Task: estimate the GGA-PBEsol result for ordered TiSi0.5Ge0.5 (#12).
Answer: cell length a 5.666 Å, cell parameter along the b axis 7.536 Å, c lattice constant 2.835 Å, calculated density 5.478 g/cc, mean distance to the closest neighbouring atom 2.616 Å and conventional unit cell angle β 100.3 °

Task: estimate the GGA-PBEsol result for GaAlSb2 (Pm) (-0.8% uniaxial strain along [010]).
Answer: cell length a 7.527 Å, cell parameter along the b axis 4.321 Å, c lattice constant 10.64 Å, calculated density 4.900 g/cc, mean distance to the closest neighbouring atom 2.651 Å and d_min(Ga–first shell) 2.642 Å

Q: What does PBE+D3(BJ) give for CuBiBr2I2 (#10) (at p = 3 GPa)?
A: The cell length a is 6.201 Å, the cell parameter along the b axis is 3.979 Å, the c lattice constant is 6.966 Å, the calculated density is 6.637 g/cc, the mean distance to the closest neighbouring atom is 2.803 Å and the d_min(I–first shell) is 2.735 Å.

Task: estimate the PBE+D3(BJ) result for ordered Hf0.5Ti0.5S2 (#164) (+1% isotropic strain within the (0001) plane).
Answer: cell length a 3.534 Å, c lattice constant 11.22 Å, calculated density 4.850 g/cc, mean distance to the closest neighbouring atom 2.489 Å, d_min(S–first shell) 2.450 Å and maximum distance from S to its first-shell neighbors 2.527 Å

Q: What does GGA-PBEsol give for RuNiSn8 (#120)?
A: The cell length a is 6.247 Å, the c lattice constant is 22.84 Å, the calculated density is 8.269 g/cc and the mean distance to the closest neighbouring atom is 2.704 Å.

Task: estimate the GGA-PBEsol result for tr3-calcium disilicide (+1.2% isotropic strain within the (0001) plane).
Answer: cell length a 3.855 Å, c lattice constant 15.59 Å, calculated density 2.389 g/cc, mean distance to the closest neighbouring atom 2.641 Å, d_min(Si–first shell) 2.426 Å and maximum distance from Si to its first-shell neighbors 2.426 Å
Experiment gives unstrained CaSi2 (3-layer polytype, R-3m) a = 3.825, c = 15.882 Å (powder X-ray diffraction). Experiment gives unstrained CaSi2 (C12, R-3m) a density of 2.5 g/cm³.

Task: estimate the GGA-PBE result for FeCoSi6P6 (#4).
Answer: cell length a 5.927 Å, cell parameter along the b axis 5.741 Å, c lattice constant 12.83 Å and conventional unit cell angle β 90.10 °

Task: estimate the GGA-PBE result for La2CdPb (Amm2).
Answer: cell length a 4.684 Å, cell parameter along the b axis 4.698 Å, c lattice constant 12.13 Å, calculated density 7.432 g/cc and mean distance to the closest neighbouring atom 3.233 Å